{"compound": "LaYAl₂O₆", "space_group": "Imm2, no. 44", "system": "uniaxial strain ∥ [100]: +1.6%, transverse dimensions constant", "method": "HSE06@PBE", "computed min. direct gap [eV]": 5.998}
{"compound": "AgC₅N₆H₃", "space_group": "P2₁/c, no. 14", "system": "uniaxial strain ∥ [001]: +2.4%, transverse dimensions constant", "method": "DD-r2SCANH", "computed min. direct gap [eV]": 4.495}
{"compound": "C₁₀H₄N₂S₂", "space_group": "P-1, no. 2", "system": "+1% equibiaxial strain in (010)", "method": "DD-r2SCANH", "computed min. direct gap [eV]": 4.069}
{"compound": "BSiSbN₄", "space_group": "R3, no. 146", "method": "SCAN", "computed min. direct gap [eV]": 3.222}
{"compound": "orthorhombic ZnSiN₂", "space_group": "Pna2₁, no. 33", "system": "+3% shear, axes [001] and [100]", "method": "HSEsol", "computed min. direct gap [eV]": 5.089}
{"compound": "Zn₂SSe", "space_group": "I-42d, no. 122", "method": "GGA-PBEsol", "computed min. direct gap [eV]": 1.618}
{"compound": "C₄₂H₂₄N₁₆Te₂", "space_group": "P-1, no. 2", "method": "TPSSh", "remark": "doubtful: the gap is so narrow that the bands may be crossed or inverted", "computed min. direct gap [eV]": 0.143}
{"compound": "CdZrF6", "space_group": "Cmme", "method": "HSE", "computed min. direct gap [eV]": 7.473, "median optical excitation energy [eV]": 13.13}
{"compound": "MgHg2Zn2Te5", "space_group": "R3m", "method": "HSE", "computed min. direct gap [eV]": 1.029}
{"compound": "K₂Fe₂AlGaH₁₂", "space_group": "C2, no. 5", "system": "+3% equibiaxial strain in (001)", "method": "r2SCANh", "computed min. direct gap [eV]": 2.856}
{"compound": "Rb₂Sb₂TeSe₃", "space_group": "P1, no. 1", "method": "B3LYP", "computed min. direct gap [eV]": 2.478}
{"compound": "Sc₃BN₄", "space_group": "P-6m2, no. 187", "method": "HSE", "computed min. direct gap [eV]": 1.402}
{"compound": "CoRh₃Sb₄S₄", "space_group": "R3, no. 146", "method": "GGA-PBEsol", "computed min. direct gap [eV]": 1.008}
{"compound": "Ag3SbO4", "space_group": "C2/c", "method": "HSE", "computed min. direct gap [eV]": 1.063}
{"compound": "Na₅H₄F", "space_group": "R-3m, no. 166", "system": "-0.5% equibiaxial strain in (0001)", "method": "vdW-DF", "computed min. direct gap [eV]": 4.678}
{"compound": "HfS₂Br₂", "space_group": "C2/m, no. 12", "system": "+4.5% equibiaxial strain in (001)", "method": "HSE06+D3", "computed min. direct gap [eV]": 2.569, "mean in-plane stress σ_∥ (positive = tensile) [GPa]": 3.562}
{"compound": "Al6Si5", "space_group": "R-3c", "system": "+2% uniaxial strain along [0001], other dimensions held", "method": "HSE", "computed min. direct gap [eV]": 1.221, "orientationally averaged effective hole mass (harmonic average) [m_0]": 0.348, "E_strain [meV/atom]": 4.203, "longitudinal stress in uniaxial tension (+) or compression (−) [GPa]": 3.515}
{"compound": "C₄H₆", "space_group": "C2/m, no. 12", "system": "under biaxial strain of -2.25% in the (001) plane, other dimensions fixed", "method": "HSE06+D3(BJ)", "computed min. direct gap [eV]": 6.205}
{"compound": "MgZnMo₂O₈", "space_group": "P2, no. 3", "system": "+2.25% shear, axes [010] and [001]", "method": "HSE06@PBE", "computed min. direct gap [eV]": 4.241}
{"compound": "C₁₄N₂H₆SeS", "space_group": "P1, no. 1", "system": "under 4.5 GPa", "method": "ωB97X", "computed min. direct gap [eV]": 6.627}
{"compound": "SeOH₂", "space_group": "Pca2₁, no. 29", "method": "RS-DDH", "computed min. direct gap [eV]": 4.241}
{"compound": "RaAgSF", "space_group": "P4/nmm, no. 129", "system": "uniaxial strain ε = +1.5% along [001]", "method": "TASK", "computed min. direct gap [eV]": 2.467}
{"compound": "LiIrSi2O6", "space_group": "R3", "method": "GW (G₀W₀@HSE06)", "computed min. direct gap [eV]": 5.666}
{"compound": "Li3VO4", "space_group": "P2/c", "system": "-3% uniaxial strain along [010]", "lab value": "unstrained Li3VO4 (Pmn21): optical gap 3.87 eV (single crystal, UV-visible transmission edge)", "method": "HSE", "computed min. direct gap [eV]": 3.912, "E_strain [meV/atom]": 4.542, "longitudinal stress in uniaxial tension (+) or compression (−) [GPa]": -5.655}